Simulation summary

crystal, space group, system, expt., functional, remark, calculated band gap [eV]
O9 P2 Ti2, #14, "ε = +1.6% along [010], all other strain components zero", -, PBEsol, -, 3.1
FePt3Ni2, P1, Cm order, -, HSE06, -, 0.0
Sc2FeGaC, P4/mmm, -, -, HSE06, -, 0.0
hexagonal Ni3N, -, -, -, rev-vdW-DF2, -, 0.0
Bi1 La2 Te1, #47, -, -, HSEsol, -, 0.0
Au2ZnIn3, Pn-3m, -, -, r²SCAN, -, 0.0
Fe3GaC2, P63/mmc, -, -, HISS, -, 0.0
stannite Cu2ZnGeSe4, #121, uniaxial strain ∥ [110]: +1%, unstrained Cu2ZnGeSe4 (tetragonal): band gap = 1.63 eV, r²SCAN, doubtful: the gap is so narrow that the bands may be crossed or inverted, 0.1
S2 Se2 Te2 Ti2 W1, #156, constrained to the WMo2S2Se2Te2 lattice, -, HSE06, -, 0.0
Cr2 Hf3 Si4 Ti1, #38, -, -, HSE06, -, 0.0
Ag1 Al2 Cu4 Ni1, #6, constrained to the AgCu4NiSn2 lattice, -, SCAN, -, 0.0
La4Ti3O12, R-3, +5.4% shear strain between [11-20] and [1-100], "La4Ti3O12 (R-3): optical gap = 3.9 eV (at an unstated temperature, from a diffuse-reflectance Tauc plot, on a powder)", HSE06, -, 4.4
PbBi2O6, P-31m, -, band gap = 1.92 eV (PbSb2O6 type), PBEsol, -, 0.4
Cu2 Sn1 Zr1, #194, -, -, HSE06, -, 0.0
Al4 As3 Ga2 P3, #6, -1.5% (001) biaxial strain, -, HSE06@PBE, -, 1.8
Cr1 Mn3, #221, -, -, HSE06, -, 0.0
Hf3 P4 Ta1, #156, -, -, r²SCAN, -, 0.0
3R-Lu2CCl2, -, uniaxial strain ∥ [1-100]: -2%, -, TASK, -, 1.5
Ag1 Fe2 Sb1 Te4, #42, -, -, PBEsol, not the ground state, 0.0
C22H14N2, #14, 3 GPa, -, non-SCC DFTB+LJ (tight binding), -, 2.4
C1 Se2, #64, -, -, HSE06+D3, -, 3.2
HfTiIr4Zn2, I-4m2, -, -, optB88-vdW, -, 0.0
SnAsSe, Pnna, -, -, B1WC, -, 2.0
C5 Nb1 Si3 Ti1, #156, -, -, PBEsol, -, 0.0